Calculated properties

Task: estimate the LDA result for NaLaZr₂O₆ in #8.
Answer: d_min(Zr–any atom) 2.008 angstrom

Q: What does PET-OMat-S+D3(BJ) (machine-learned potential) give for Ga₂TeSe in #187 (-2% biaxial strain in the (0001) plane)?
A: The E(ε) − E(0) is 6.744 meV/atom and the mean in-plane stress (negative in compression) is -2.066 GPa.

Task: estimate the PBE+U result for Na₅Fe₂Cr₅O₁₂ in #5.
Answer: heat of formation -2.0 eV atom⁻¹

Q: What does PET-OMat-S+D3(BJ) (machine-learned potential) give for wurtzite InSb in P63mc?
A: The VRH shear modulus G is 16.72 GPa, the E_Hill is 43.68 GPa, the elastic stiffness constant C11 is 61.56 GPa, the elastic stiffness constant C12 is 31.84 GPa, the elastic stiffness constant C13 is 17.85 GPa and the elastic stiffness constant C33 is 80.39 GPa.
When InSb (zincblende, F-43m) is measured, the shear modulus is 24.2 GPa (isotropic polycrystal average) and the Young's modulus is 61.9 GPa (isotropic polycrystal average).

Task: estimate the PET-MAD-S 1.6 (machine-learned potential) result for BiTe in R-3m (remark: doubtful: it includes the strain energy of another functional's geometry).
Answer: heat of formation -0.1 eV atom⁻¹
Experiment gives BiTe (P-3m1) a formation enthalpy of -34 kJ/mol (298 K, EMF of concentration cells).

Q: What does MACE-MPA-0 (machine-learned potential) give for YScInN₃ in #156?
A: The min. optical phonon freq. at Γ (imag. as negative) is 79.08 cm-1.

Q: What does optB86b-vdW give for ZrMoN₂ in #164 (+3% biaxial strain in the (11-20) plane) (remark: doubtful)?
A: The Fermi-surface average of v_F is 3.063 10⁵ m/s.

Q: What does PET-MAD-S 1.6+D3(BJ) (machine-learned potential) give for Ga₄TeSe₃ in #10 (+1.5% biaxial strain in the (001) plane)?
A: The E(ε) − E(0) is 3.838 meV/atom and the mean in-plane stress (negative in compression) is 1.542 GPa.